Q: What does PET-MAD-S 1.6+D3(BJ) (machine-learned potential) give for C8H6Cl2N2 (Pca2_1, orthorhombic)?
A: The mean atomic volume is 11.2 Å³/atom.
In the lab, it shows a volume of 11.31 Å³/atom (293 K, diffraction).

Q: What does r²SCAN give for SrBi2O6 (P-31m, trigonal) (5 GPa)?
A: The mean atomic volume is 15.2 Å³/atom.
When SrBi2O6 (P-31m) at ambient pressure is measured, the volume is 15.77 Å³/atom (diffraction).

Task: estimate the r²SCAN result for BaPdAgBiSb (Pma2) (at 6 GPa).
Answer: mean atomic volume 24.7 Å³/atom

Q: What does PET-OMat-S (machine-learned potential) give for Pd5Mg (C2/m, monoclinic)?
A: The mean atomic volume is 15.5 Å³/atom.

Q: What does r2SCAN+D3(BJ) give for TiMo3Se6Te2 (Imm2, orthorhombic)?
A: The mean atomic volume is 22.0 Å³/atom.

Task: estimate the PBEsol result for InSe2 (P-3m1, trigonal).
Answer: mean atomic volume 23.3 Å³/atom

Task: estimate the PET-OMat-S (machine-learned potential) result for Mo3NbCN3 (Amm2, orthorhombic).
Answer: mean atomic volume 10.4 Å³/atom

Task: estimate the SevenNet-l3i5 (machine-learned potential) result for Cu4Fe3Ni (P-4m2, tetragonal).
Answer: mean atomic volume 11.6 Å³/atom